Calculated properties

monoclinic BiSbSeTe$_{2}$ (Cm, #8) was studied in PET-MAD-S 1.6+D3(BJ) (machine-learned potential), where its bulk modulus B$_{0}$ equals 30 GPa.
Within DFT-PBEsol, trigonal SnVS$_{4}$ (P3m1, #156) is found to have a largest atomic spin magnetic moment of 1.044 Bohr magnetons.
Within DFT-PBE, tetragonal Ru$_{5}$Ta$_{3}$B$_{2}$ (P4/mbm, #127) (uniaxially strained by -1.2% along [110]) is found to have a length of lattice vector a of 9.411 Å.
Within DFT-PBEsol, tetragonal NbP (I4$_{1}$md, #109) (remark: doubtful: the k-mesh, or the interpolation on it, may be too coarse) is found to have a Hill shear modulus of 82.93 GPa, an E$_{VRH}$ of 218.7 GPa, an elastic stiffness constant C$_{44}$ of 57.11 GPa, a Poisson's ratio (Voigt–Reuss–Hill average) of 0.319, a polycrystalline longitudinal elastic wave velocity v$_{l}$ of 6.865 km/s and a polycrystalline shear wave velocity of 3.540 km/s. As measured, it has a C44 of 109 GPa (tetragonal non-centrosymmetric, single crystal, 77 K, ultrasound pulse-echo).
Within SevenNet-0 (machine-learned potential), monoclinic Au$_{2}$Sc$_{3}$CsTe$_{6}$ (C2/m, #12) (uniaxial strain ∥ [010]: +1.5%, transverse dimensions constant) is found to have a strain energy E$_{s}$ of 0.948 meV/atom and a uniaxial normal stress (compression negative) of 0.643 GPa.
monoclinic MnCa$_{3}$O$_{4}$ (C2/m, #12) (under biaxial strain of +1% in the (010) plane) was studied in LDA+U, where its net spin moment equals 0.62 μB per atom.
tetragonal ordered Sn$_{0.2}$Si$_{0.8}$C (I-4m2, #119) (under biaxial strain of -1.5% in the (100) plane) was studied in DFT (LDA) (remark: doubtful), where its average electron effective mass equals 0.38 mₑ.
Within DFT-PBE, InGaAlN3 (Imm2) is found to have a D$_{calc}$ of 6.676 g cm⁻³, a mean nearest-neighbor separation of 2.088 Å, a length of lattice vector a of 3.068 Å, a lattice constant b of 4.410 Å, a c-axis lattice parameter of 9.320 Å and a ⟨d$_{NN}$⟩ (In site, 6-fold coordination) of 2.269 Å.